- TiNbWAl (space group F-43m, No. 216): vdW-DF3-opt2 density of states within about 0.2 eV of the Fermi level 0.345 states/eV per atom, mean Fermi velocity 1.933 10⁵ m/s
- (10-11) Ta7V6 surface (space group R-3m, No. 166), 4.3 Å film: HSE12 density of states within about 0.2 eV of the Fermi level 0.793 states/eV per atom
- Co3Pd2Ni3 (space group R3m, No. 160): OFR2 density of states within about 0.2 eV of the Fermi level 1.141 states/eV per atom, spin polarisation near the Fermi level -69.18 %, largest spin moment on one atom 1.827 μB
- ordered Hf0.5Zr0.5Ge (space group Pmc21, No. 26): v2-sregTM density of states within about 0.2 eV of the Fermi level 0.210 states/eV per atom
- chromium tetraphosphide, thin (001)-oriented layer, about 11 Å thick, with As for the outermost P: DFT (r2SCAN) (remark: doubtful) density of states within about 0.2 eV of the Fermi level 0.198 states/eV per atom, spin polarisation near the Fermi level 26.46 %, largest spin moment on one atom 2.257 μB
- DyRuAsO (space group P4/nmm): DFT (r2SCAN) density of states within about 0.2 eV of the Fermi level 0.938 states/eV per atom, spin polarisation near the Fermi level -74.57 %, largest spin moment on one atom 4.817 μB; vs measured: DyRuAsO (Pmmn): ordered moment = 7.6 μB (for Dy, give or take 0.1, at 1.5 K, by neutron diffraction, on a polycrystal)
- (100) Ca8Ga2Si surface (space group C2/m, No. 12), 8.5 Å film: DFT (r2SCAN) density of states within about 0.2 eV of the Fermi level 0.912 states/eV per atom
- (110) Ag2F5 surface (space group C2/c, No. 15), 9.6 Å film: DFT (PBEsol) density of states within about 0.2 eV of the Fermi level 0.290 states/eV per atom
- (110) RuCrP2 surface (space group Pmc21, No. 26), 8.1 Å film: hybrid DFT (HSE06) density of states within about 0.2 eV of the Fermi level 0.113 states/eV per atom, spin polarisation near the Fermi level 15.19 %, largest spin moment on one atom 3.239 μB
- PdHg (space group P213, No. 198): MS-PBEl density of states within about 0.2 eV of the Fermi level 0.424 states/eV per atom
- (100) W2CoPt surface (space group I4/mmm, No. 139), 5.6 Å film: BLYP (remark: doubtful) density of states within about 0.2 eV of the Fermi level 1.237 states/eV per atom
- (110) TaNbCrRu surface (space group P4mm, No. 99), 6.6 Å film: MS-PBEl density of states within about 0.2 eV of the Fermi level 0.708 states/eV per atom, spin polarisation near the Fermi level -21.66 %, largest spin moment on one atom 2.611 μB
- La2CoPtGe4 (space group Amm2, No. 38): HSE12s density of states within about 0.2 eV of the Fermi level 0.364 states/eV per atom
- Hf3ZrBi2As2 (space group P3m1): DFT (r2SCAN) density of states within about 0.2 eV of the Fermi level 0.256 states/eV per atom
- (110) Sr3Au2Ga4 surface (space group C2/m, No. 12), 8.3 Å film: hybrid DFT (HSE06) density of states within about 0.2 eV of the Fermi level 0.482 states/eV per atom
- YNi2Sb2 (space group P4/nmm), (100) surface, 6.5 Å film: DFT (PBEsol) (remark: doubtful) density of states within about 0.2 eV of the Fermi level 0.588 states/eV per atom
- Ag6Al (space group R-3), (11-20) surface, 11.3 Å film: r²SCAN+SOC density of states within about 0.2 eV of the Fermi level 0.303 states/eV per atom
- TaCo2Al5 (space group I4/mmm), (100) surface, 3.9 Å film: hybrid DFT (HSE06) density of states within about 0.2 eV of the Fermi level 0.330 states/eV per atom, spin polarisation near the Fermi level -32.48 %, largest spin moment on one atom 1.772 μB
- (100) Nb6VPt surface (space group I4/mmm, No. 139), 11.4 Å film: DFT (PBEsol) density of states within about 0.2 eV of the Fermi level 1.014 states/eV per atom
- Hf2Co2In, thin (100)-oriented layer, about 7 Å thick (on the ordered crystal's own axes): DFT (LDA) density of states within about 0.2 eV of the Fermi level 0.802 states/eV per atom
- La6Ag2Zn (space group P-3m1, No. 164): DFT (r2SCAN) density of states within about 0.2 eV of the Fermi level 1.096 states/eV per atom
- Ti4RhAg (space group P4/mmm, No. 123): vdW-DF3-opt2 density of states within about 0.2 eV of the Fermi level 0.606 states/eV per atom
- (11-20) niobium gallium carbide surface (space group R-3m, No. 166), 9.4 Å film: r²SCAN+D3(BJ)-ATM density of states within about 0.2 eV of the Fermi level 0.537 states/eV per atom
- InSn (space group I41/amd), (110) surface, 3.4 Å film: DFT (LDA) (remark: doubtful) density of states within about 0.2 eV of the Fermi level 0.648 states/eV per atom
- (110) TiAu2Zn2 surface (space group Cmcm, No. 63), 8.2 Å film: vdW-DF-cx density of states within about 0.2 eV of the Fermi level 0.708 states/eV per atom
- (001) La5Pt2 surface (space group C2/c, No. 15), 3.6 Å film: DFT (PBEsol) density of states within about 0.2 eV of the Fermi level 1.684 states/eV per atom
- Fe3Co2Ni3 (space group P4mm), (110) surface, 3.4 Å film: hybrid DFT (HSE06) density of states within about 0.2 eV of the Fermi level 0.199 states/eV per atom, spin polarisation near the Fermi level 0.44 %, largest spin moment on one atom 3.322 μB
- (10-10) D019 Ni3In surface, 13.7 Å film: DFT (PBEsol) density of states within about 0.2 eV of the Fermi level 1.090 states/eV per atom, spin polarisation near the Fermi level -39.48 %, largest spin moment on one atom 0.373 μB
- CoNiZnGe (space group F-43m): BEEF-vdW density of states within about 0.2 eV of the Fermi level 0.626 states/eV per atom, mean Fermi velocity 3.892 10⁵ m/s, spin polarisation near the Fermi level -26.86 %, largest spin moment on one atom 0.713 μB
- Hf2MnB2 (space group P4/mbm): hybrid DFT (HSE06) density of states within about 0.2 eV of the Fermi level 0.237 states/eV per atom
- (110) Ti3Mo2Al surface (space group P4/mmm, No. 123), 9.1 Å film: DFT (PBEsol) density of states within about 0.2 eV of the Fermi level 1.159 states/eV per atom
- (110) ScTi2Fe3 surface (space group P4/mmm, No. 123), 12.5 Å film: optPBE-vdW density of states within about 0.2 eV of the Fermi level 0.941 states/eV per atom, spin polarisation near the Fermi level -40.12 %, largest spin moment on one atom 1.751 μB